Computed values

1. MgO (Fm-3m): PET-MAD-S 1.6 (machine-learned potential) volume 9.3 Å³ per atom [experimental value: volume 9.34 Å³/atom (300 K, diffraction)]
2. Au7In3 (C2): revTPSS volume 18.2 Å³ per atom [experimental value: Au7In3 (P-3): volume 18.32 Å³/atom (diffraction)]
3. MnSnNBi (P3m1): MACE-MPA-0 (machine-learned potential) (remark: not the ground state; doubtful: it relaxed to a cell whose proportions differ from the given one's by over 8%) volume 21.7 Å³ per atom
4. Pb2Ti2P3Cl3 (P-6m2): DFT-PBE volume 21.3 Å³ per atom